Formula; Space group; measured; Method; Result
NaBiO2; Pm, monoclinic; -; HSE06+D3; "theoretical minimum direct band gap 0.64 eV; theoretical band gap including spin-orbit coupling 0.53 eV; D_calc 7.52 g cm⁻³; energy relative to competing phases 78 meV/atom"
SrAl2O(BO3)2; R32, rhombohedral; -; DFT-HSE06; theoretical minimum direct band gap 6.45 eV
Cs2SrBr2Cl2; I4/mmm, tetragonal; -; DFT-HSE06; theoretical minimum direct band gap 5.69 eV
RbOH·2H2O; Pmc21; -; r2SCAN+rVV10; theoretical minimum direct band gap 5.03 eV
CuIn3SnP4; R3m, rhombohedral; -; DFT-HSE06; theoretical minimum direct band gap 0.51 eV
Ba3(O2)F4; C2/m, monoclinic; -; DFT-HSE06; theoretical minimum direct band gap 5.24 eV
YZn3N3; R-3m; -; DFT-HSE06; "theoretical minimum direct band gap 1.79 eV; D_calc 6.29 g cm⁻³; energy relative to competing phases 11 meV/atom"
CsMn2F6; Imma, orthorhombic; -; r2SCAN+U; theoretical minimum direct band gap 0.25 eV
CH4O2Se; P21; -; r2SCAN+D4; theoretical minimum direct band gap 4.33 eV
Li2CrMn2As3; R-3m, rhombohedral; -; DFT-r2SCAN; theoretical minimum direct band gap 0.74 eV
Cs3BiCl6; I4/m, tetragonal; -; DFT-HSE06; theoretical minimum direct band gap 5.04 eV
CaTiF6; Fm-3m, cubic; -; r2SCAN0; "theoretical minimum direct band gap 8.42 eV; D_calc 2.43 g cm⁻³"
Rb2Mn3SnAs4; Cm, monoclinic; -; DFT-HSE06; theoretical minimum direct band gap 0.68 eV
Ag2PdCl4; Cmce; -; DFT-HSE06; theoretical minimum direct band gap 2.38 eV
KInSe2; I-42d; KInSe2 (C2/c): optical gap 2.71 eV (at an unstated temperature, from a Tauc plot of absorption, on a film); r2SCANh; "theoretical minimum direct band gap 2.41 eV; D_calc 3.97 g cm⁻³; energy relative to competing phases 38 meV/atom"
Cs2TlAsI6; Fm-3m, cubic; -; DFT-HSE06; theoretical minimum direct band gap 0.99 eV
MnNbO4; I4_1md, tetragonal; -; r2SCAN+rVV10; theoretical minimum direct band gap 1.09 eV
CsAgF3 perovskite; -; -; DFT-HSE06; "theoretical minimum direct band gap 2.17 eV; D_calc 5.25 g cm⁻³; energy relative to competing phases -29 meV/atom"
CuIn3As2Se2; Pm, monoclinic; -; DFT-HSE06; theoretical minimum direct band gap 0.37 eV
KZn4As3; P4/mmm, tetragonal; -; DFT-HSE06; theoretical minimum direct band gap 0.82 eV
NaSrBiO3; P3_1, trigonal; -; DFT-HSE06; theoretical minimum direct band gap 3.93 eV
Bi2HgO6; P-31m, trigonal; -; DFT-HSE06; "theoretical minimum direct band gap 1.07 eV; D_calc 9.10 g cm⁻³; energy relative to competing phases 149 meV/atom"
Pb2FeNbO6; Amm2, orthorhombic; PbFe0.5Nb0.5O3 (perovskite, Cm): band gap 2.55 eV (powder, UV-Vis spectroscopy); r2SCAN+U; theoretical minimum direct band gap 2.13 eV
CsHgBr2Cl; P4/mbm, tetragonal; -; DFT-HSE06; theoretical minimum direct band gap 1.90 eV
cubic K2SnBr6; Fm-3m, cubic; -; DFT-HSE06; theoretical minimum direct band gap 2.01 eV
FrAu3S2; C2, monoclinic; -; HSEsol; "theoretical minimum direct band gap 3.59 eV; D_calc 6.63 g cm⁻³; energy relative to competing phases 36 meV/atom"
CsRbTa2O6; C2/m, monoclinic; -; DFT-HSE06; theoretical minimum direct band gap 5.24 eV
LaAlGeI2; R3m, rhombohedral; -; DFT-HSE06; theoretical minimum direct band gap 2.03 eV
NaHClF; Ima2, orthorhombic; -; DFT-HSE06; theoretical minimum direct band gap 6.54 eV
HgPt2I6; P2_1/c, monoclinic; -; DFT-HSE06; theoretical minimum direct band gap 2.45 eV
BeFeF5; C2/c; -; r2SCAN+U; theoretical minimum direct band gap 4.18 eV
Ag2Mg3S4; I222, orthorhombic; -; DFT-PBE; theoretical minimum direct band gap 2.30 eV